Simulation summary

[r2SCAN+D3(BJ)] Y₃Sc₂InN₆ [No. 8], point defect P_N (next to 2 In, 3 Sc and 1 Y), site fraction 1/12: calculated maximum gap around the Fermi energy = 0.789 eV, calculated E_gap (HOMO-LUMO) = 0.789 eV
[r2SCAN meta-GGA] chalcopyrite ZnGeP₂ [No. 122], point defect Ga_Zn, site fraction 1/10: calculated maximum gap around the Fermi energy = 1.417 eV, calculated E_gap (HOMO-LUMO) = 0.000 eV [experiment: undoped ZnGeP2 (I-42d): band gap = 2.2 eV]
[rVV10] Si₂C₃ [No. 8]: calculated maximum gap around the Fermi energy = 0.924 eV, calculated E_gap (HOMO-LUMO) = 0.924 eV
[DFT (PBEsol)] CsCaHF₂ [No. 123], point defect Ba_Cs, site fraction 1/8: calculated maximum gap around the Fermi energy = 3.922 eV, calculated E_gap (HOMO-LUMO) = 0.000 eV
[HSE06 hybrid DFT] CsCdZn₃As₃ [No. 25]: calculated maximum gap around the Fermi energy = 0.600 eV, calculated E_gap (HOMO-LUMO) = 0.600 eV
[HSE06 hybrid DFT] Cs2PtF4Cl2 [I4/mmm]: calculated maximum gap around the Fermi energy = 3.529 eV, calculated E_gap (HOMO-LUMO) = 3.529 eV
[HSE06 hybrid DFT] LaLuSc₂O₆ [No. 44]: calculated maximum gap around the Fermi energy = 5.513 eV, calculated E_gap (HOMO-LUMO) = 5.513 eV
[GW (G0W0 from r2SCAN)] Mg₃Cd₃Zn₂O₈ [No. 12], neutral point defect Cd_Zn, 32-site supercell: calculated maximum gap around the Fermi energy = 2.559 eV, calculated E_gap (HOMO-LUMO) = 2.559 eV
[HSE06 hybrid DFT] AlB₂P₃ [No. 25], neutral point defect V_P (next to 4 B), 48-site supercell: calculated maximum gap around the Fermi energy = 0.519 eV, calculated E_gap (HOMO-LUMO) = 0.000 eV
[CAM-B3LYP] orthorhombic LaTaO₄: calculated maximum gap around the Fermi energy = 8.234 eV, calculated E_gap (HOMO-LUMO) = 8.234 eV
[HSE06 hybrid DFT] TiIrCoSi [No. 216], point defect Ge_Si, site fraction 1/8 (remark: not the ground state): calculated maximum gap around the Fermi energy = 1.013 eV, calculated E_gap (HOMO-LUMO) = 1.013 eV, net spin magnetic moment per cell = 16 μ_B, largest on-site spin moment = 1.809 μ_B
[B3LYP] Nb₃Sb₂Te₅ [No. 217], point defect Pb_Sb, site fraction 1/8: calculated maximum gap around the Fermi energy = 0.845 eV, calculated E_gap (HOMO-LUMO) = 0.000 eV, net spin magnetic moment per cell = 1 μ_B, largest on-site spin moment = 0.213 μ_B
[HSE06 hybrid DFT] In₅Ga₂As₇ [No. 1], neutral point defect V_Ga (site 2 of 2), 28-site supercell: calculated maximum gap around the Fermi energy = 0.392 eV, calculated E_gap (HOMO-LUMO) = 0.000 eV
[MVS] Cd₄SeTe₃ [No. 7]: calculated maximum gap around the Fermi energy = 1.919 eV, calculated E_gap (HOMO-LUMO) = 1.919 eV
[HSE06+D3(BJ)] WMo₄Se₁₀ [No. 8], point defect S_Se (site 2 of 10), site fraction 1/20: calculated maximum gap around the Fermi energy = 1.415 eV, calculated E_gap (HOMO-LUMO) = 1.415 eV [experiment: undoped Mo0.8W0.2Se2 (alloy, P63/mmc): smallest direct gap = 1.55 eV (single crystal, 300 K, A exciton transition energy, exciton binding not added, piezoreflectance)]
[r2SCAN+D4] Hg2PCl2 [C2/m]: calculated maximum gap around the Fermi energy = 1.909 eV, calculated E_gap (HOMO-LUMO) = 1.909 eV
[HSE06 hybrid DFT] 2H-WTe₂, point defect Cl_Te, site fraction 1/16: calculated maximum gap around the Fermi energy = 0.348 eV, calculated E_gap (HOMO-LUMO) = 0.000 eV [experiment: WTe2 (6-layer polytype, Pmn21): band gap = 0.03 eV (film, doped, 2 layers, 10 K, ARPES)]
[HSE06 hybrid DFT] CsMnF₄ [No. 85], point defect Ni_Mn, site fraction 1/4: calculated maximum gap around the Fermi energy = 2.898 eV, calculated E_gap (HOMO-LUMO) = 2.898 eV, net spin magnetic moment per cell = 13 μ_B, largest on-site spin moment = 3.439 μ_B
[HSE06 hybrid DFT] CaIn₂O₄ [No. 63], point defect N_O (next to 2 Ca and 3 In), site fraction 1/16: calculated maximum gap around the Fermi energy = 1.984 eV, calculated E_gap (HOMO-LUMO) = 1.984 eV, net spin magnetic moment per cell = 1 μ_B, largest on-site spin moment = 0.709 μ_B [experiment: undoped CaIn2O4 (Pnma): band gap = 3.2 eV (powder, approximate, RuO2-loaded photocatalyst)]
[HSE06 hybrid DFT] Ga7AlP8 [Cm], B substituting for Ga (site 2 of 7), 7.14% B: calculated maximum gap around the Fermi energy = 1.354 eV, calculated E_gap (HOMO-LUMO) = 1.354 eV
[HSE06 hybrid DFT] Ga₅AlP₃Sb₃ [No. 25], neutral point defect Ga_Sb (site 3 of 3), 24-site supercell (remark: doubtful): calculated maximum gap around the Fermi energy = 0.337 eV
[HSE06 hybrid DFT] BiAlO3 [P4mm]: calculated maximum gap around the Fermi energy = 2.967 eV, calculated E_gap (HOMO-LUMO) = 2.967 eV
[HISS] cubic perovskite BaZrO₃: calculated maximum gap around the Fermi energy = 5.550 eV, calculated E_gap (HOMO-LUMO) = 5.550 eV [experiment: band gap = 5.3 eV (cubic perovskite)]
[HSE06 hybrid DFT] La₂Y₂Zr₃O₁₂ [No. 148], point defect Sc_La, site fraction 1/4: calculated maximum gap around the Fermi energy = 5.571 eV, calculated E_gap (HOMO-LUMO) = 5.571 eV